Calculated properties

formula & symmetry & case & theory & remark & result & lab value \\
\hline
orthorhombic YIrGe & Pnma & - & r2SCAN+rVV10 & - & shear modulus 74 GPa; modulus of elasticity 191 GPa & - \\
BaLaAlO4 & P212121 & - & HSE & - & theoretical VBM–CBM gap 6.11 eV & - \\
D023 HfAl$_{3}$ & - & - & rev-vdW-DF2 & - & magnetic moment 0.00 μ_B/atom & - \\
monoclinic InSbSe & Pm & - & a photodiode's simulation (drift-diffusion, with HSE06's gap and carriers and r2SCAN+rVV10's spectrum) & for evenly absorbed light, since the calculation absorbs none & photodiode f$_{3dB}$ 13.78 GHz; J$_{sat}$ 3923.9 A/cm² & - \\
Pt2Sn3 & P63/mmc & - & r²SCAN & - & theoretical density 11.48 g cm⁻³; formation energy with respect to competing phases -6 meV/atom; cohesion energy 4.74 eV per atom; electronic density of states at the Fermi level N(E$_{F}$) 0.30 per eV per atom & - \\
tetragonal Sr$_{2}$Pd$_{4}$P$_{3}$ & I$\bar{4}$m2 & - & r²SCAN & - & defect-free London length λ$_{L}$ calculated with r2SCAN, including the spin-orbit correction if any 69 nm; intrinsic coherence length ξ$_{0}$ (r²SCAN, SOC-corrected where applicable) 2864 nm; product λ⟨ω²⟩ of EPC constant and mean square phonon frequency in r2SCAN, with any SOC correction 163 meV²; Allen-Dynes logarithmic average frequency ω$_{ln}$ (r2SCAN, any SOC correction included) 15.1 meV; clean-limit depairing current density 0.74 MA/cm² & - \\
chalcopyrite-type ZnSiP$_{2}$ & - & - & HSE06, without spin-orbit coupling & - & theoretical bandgap of the photodiode absorber 2.00 eV & - \\
rhombohedral SrPb$_{2}$SnTe$_{4}$ & R$\bar{3}$m & temperature: 300 & Boltzmann equation in r2SCAN+rVV10 & - & Tr(κ$_{L}$)/3 at 300 K from DFT (r2SCAN) and the Boltzmann transport equation 0.88 W/mK; smallest eigenvalue of the κ$_{L}$ tensor at 300 K (r2SCAN-BTE) 0.81 W/mK; κ$_{L}$,max/κ$_{L}$,min at 300 K (r2SCAN, BTE) 1.13; mean ratio of phonon line width to phonon frequency at 300 K (DFT-BTE, r2SCAN) 5.69 %; r2SCAN BTE coherent share of κ$_{lat}$ at 300 K 30.31 % & - \\
orthorhombic Sc$_{4}$HgS$_{2}$ & Cmcm & - & Eliashberg theory (on r2SCAN's linear response, with PBEsol's spin-orbit correction) & - & product λ⟨ω²⟩ of EPC constant and mean square phonon frequency in r2SCAN, with any SOC correction 189 meV²; Allen-Dynes logarithmic average frequency ω$_{ln}$ (r2SCAN, any SOC correction included) 15.6 meV & - \\
Rb6AlSb3 & P21/m & - & r²SCAN & - & heat of formation -0.57 eV per atom & - \\
cubic Dy$_{2}$Zr$_{2}$O$_{7}$ & Fd$\bar{3}$m & - & HSE & - & heat of formation -3.63 eV per atom & - \\
monoclinic Na$_{2}$ZnIn$_{3}$ & Cm & - & r²SCAN & - & shear modulus 14 GPa; modulus of elasticity 36 GPa & - \\
rhombohedral Na$_{2}$LiAu$_{4}$ & R$\bar{3}$m & - & r2SCAN, from the Fermi surface & - & average plasma frequency 4.14 eV & - \\
sulvanite-type Cu$_{3}$TaTe$_{4}$ & - & - & r2SCAN+rVV10 & - & heat of formation -0.29 eV per atom & - \\
orthorhombic Ba$_{4}$P$_{2}$O & Cmce & - & r2SCAN+rVV10 & - & magnetic moment 0.00 μ_B/atom & - \\
Cu2CdGeSeS3 & Cm & - & r²SCAN & - & magnetic moment 0.00 μ_B/atom & - \\
chalcopyrite MgSiAs$_{2}$ & I$\bar{4}$2d & temperature: 300, mass of: Mg, mass: 9.0 & Boltzmann equation in r2SCAN+rVV10, with Mg's mass set to 9 & - & relative coherence contribution to the lattice thermal conductivity at 300 K (BTE, r2SCAN, one element's mass changed) 0.85 %; Γ$_{4ph}$/Γ$_{total}$ of heat-carrying phonons at 300 K (r2SCAN, BTE, mass of one element changed) 10.3 %; mean free path Λ$_{50}$ at which the normalized cumulative κ$_{lat}$ reaches 0.5 (r²SCAN BTE, one element's mass modified, T = 300 K) 143.0 nm; κ$_{L}$ along a at 300 K (BTE, r2SCAN, one element's mass modified) 22.70 W/mK; b-axis lattice thermal conductivity at 300 K (BTE, r2SCAN) with the atomic mass of one element changed 22.70 W/mK; κ$_{L}$ along c at 300 K (r2SCAN BTE, mass of one atomic species changed) 24.29 W/mK & - \\
rhombohedral CdIn$_{4}$Sb$_{4}$S & R3m & - & r2SCAN+rVV10 & - & magnetic moment 0.00 μ_B/atom & - \\
CdI2-type SiS2 & P-3m1 & - & r2SCAN+D3 & - & layer exfoliation energy 20.2 meV/Å^2 & - \\
cubic Ca$_{2}$RuH$_{6}$ & Fm$\bar{3}$m & - & r²SCAN & - & κ$_{L}$ along the highest-κ direction at 300 K (r2SCAN, BTE) 17.33 W/mK & - \\
Bi5Cu4S10 & C2/m & (201) surface & GGA-PBEsol & perhaps lowered by a distortion & E$_{surf}$ 0.33 J/m^2 & - \\
monoclinic Tl$_{2}$Ti$_{4}$O$_{9}$ & C2/m & - & r²SCAN & - & V/N 14.0 Å3/atom & volume 13.78 Å³/atom (diffraction) \\
AgCu2PSe4 & I-42m & (001) surface & r²SCAN & may be polar & E$_{surf}$ 0.64 J/m^2 & - \\
defect spinel Zn$_{2}$Ti$_{3}$O$_{8}$ & - & - & HSE & - & heat of formation -2.71 eV per atom & - \\
tetragonal Sc$_{3}$Ru$_{2}$Au & P4/mmm & - & r²SCAN & - & shear modulus 62 GPa; modulus of elasticity 161 GPa & - \\
CaPdGa & Pnma & - & r²SCAN & - & theoretical density 5.96 g cm⁻³; formation energy with respect to competing phases -2 meV/atom; cohesion energy 3.78 eV per atom; electronic density of states at the Fermi level N(E$_{F}$) 0.57 per eV per atom & - \\
rhombohedral Th$_{2}$AsTe & R$\bar{3}$m & - & anisotropic Eliashberg theory in PBEsol & - & T$_{c}$ obtained by solving the anisotropic Eliashberg equations 0.0 K & - \\
BaCu2O2 & I41/amd & - & a photodiode's simulation (drift-diffusion, with HSE06's gap and AMSET on r2SCAN's bands) & - & photodiode f$_{3dB}$ 2.21 GHz; bandwidth-efficiency product 2.21 GHz; J$_{sat}$ 192.5 A/cm²; quantum efficiency under 193 nm illumination 100 % & - \\
monoclinic Sn$_{5}$Te$_{6}$ & C2/m & temperature: 300 & r²SCAN & without scattering by electrons; metallic, and in good metals electrons carry most of the heat; the lattice part leaves out scattering by electrons, so may be too high & κ$_{L}$ along the highest-κ direction at 300 K (r2SCAN, BTE) 1.40 W/mK; directionally averaged lattice thermal conductivity κ$_{l}$ at 300 K for a monoisotopic composition (Peierls–Boltzmann equation, r2SCAN) 1.12 W/mK; aa component of the lattice thermal conductivity tensor at 300 K (BTE with r2SCAN force constants) 1.22 W/mK; phonon thermal conductivity along b at 300 K from r²SCAN Boltzmann transport calculations 1.02 W/mK; phonon thermal conductivity along the c axis at 300 K from r2SCAN Boltzmann transport calculations 1.27 W/mK & - \\
Cu2CdSnSeS3 & Cm & - & HSE06+D3 & - & theoretical VBM–CBM gap 1.16 eV & - \\
tetragonal Co$_{5}$Al$_{4}$Si & P4/mmm & - & r²SCAN & - & second-highest principal plasma energy divided by the highest 1; solar-weighted absorptance of a planar surface 49 %; visible light transmittance of a film 10 nm thick 34 %; plasmonic quality factor −ε$_{1}$/ε$_{2}$ at 633 nm 0.00; spectral reflectance at 633 nm 44 %; ΔR between polarizations at 633 nm 1 points & - \\
tetragonal Fe$_{8}$Ni & I4/mmm & - & r²SCAN & - & shear modulus 82 GPa; modulus of elasticity 213 GPa & - \\